Computed values

| Crystal | Symmetry | Case | measured | Theory | Remark | Result |
|---|---|---|---|---|---|---|
| C<sub>6</sub>H<sub>3</sub>Cl<sub>3</sub> | C2/c, No. 15 | - | - | HSE06+D3 | - | computed bandgap 4.88 eV |
| CNH<sub>6</sub>F | R3m, No. 160 | - | - | HSE06+D3 | - | effective mass of electrons 0.91 m0 |
| Al<sub>2</sub>AgBa | R-3m, No. 166 | - | - | r²SCAN+SOC | - | D(E) averaged from about 0.2 eV below to about 0.2 eV above E<sub>F</sub> 0.739 states/eV per atom; avg. Fermi velocity v<sub>F</sub> 4.351 10⁵ m/s |
| MnW<sub>5</sub> | Cmmm, No. 65 | - | - | PBEsol+DMFT | - | largest long-lived d-shell local moment in the paramagnetic state 1.364 μ_B; max. instantaneous d moment 2.291 μ_B; ratio of the quasiparticle effective mass to the band mass 1.979 |
| Hf2VSe6 | C2/m | - | - | TASK | - | magnetic moment 0.13 μB/atom |
| ordered Sn<sub>1.25</sub>Si<sub>0.75</sub>Pb | P3m1, No. 156 | -1.5% biaxial strain in the (11-20) plane | - | DFT-r2SCAN | - | D(E) averaged from about 0.4 eV below to about 0.4 eV above E<sub>F</sub> 0.185 states/eV per atom; ΔE vs. the undeformed cell 4.152 meV atom⁻¹; mean in-plane stress (negative in compression) -1.315 GPa |
| Al<sub>4</sub>CdSbAs<sub>3</sub>Se | Pm, No. 6 | +1.5% biaxial strain in the (100) plane | - | mBEEF | - | effective mass of electrons 0.13 m0 |
| CoFe<sub>5</sub>MnGe | P2/m, No. 10 | +1% biaxial strain in the (100) plane | - | SevenNet-0 (machine-learned potential) | - | ΔE vs. the undeformed cell 2.344 meV atom⁻¹; mean in-plane stress (negative in compression) 3.169 GPa |
| CuAg | P2<sub>1</sub>/m, No. 11 | -1.5% uniaxial strain along [001] | - | EAM (force field) | - | mean atomic volume 14.5 Å³/atom |
| ordered Fe<sub>3</sub>Sn<sub>0.5</sub>Si<sub>0.5</sub> | R-3m, No. 166 | - | - | PBEsol+DMFT | - | computed bandgap 0.00 eV |
| C<sub>22</sub>H<sub>32</sub>Se<sub>4</sub> | P-1, No. 2 | - | - | SCAN+rVV10 | doubtful | effective mass of electrons 5.68 m0 |
| La2NiAlO6 | R-3 | spins alternating (0001) planes | - | DFT-HSE06 | doubtful: it includes the strain energy of another functional's geometry | total energy relative to the FM-initialised calculation 55.22 meV per Ni atom |
| Cu<sub>3</sub>IrMg<sub>4</sub> | P4/mmm, No. 123 | - | - | LAK | doubtful: it includes the strain energy of another functional's geometry | formation energy -0.18 eV/atom |
| AlP | F-43m, No. 216 | on the lattice of AlAs | unstrained AlP (F-43m): static permittivity 9.8 (compilation) | DFT-PBEsol | - | ε(0) 11.4 |
| SrBa<sub>3</sub>Si<sub>2</sub>O<sub>8</sub> | Amm2, No. 38 | - | - | DFT-PBEsol | - | computed bandgap 3.21 eV |
| FeB-type MnB | Pnma | - | formation enthalpy -75.3 kJ/mol, or -0.39 eV/atom (orthorhombic, 298.15 K) | SevenNet-l3i5 (machine-learned potential) | - | formation energy -0.30 eV/atom |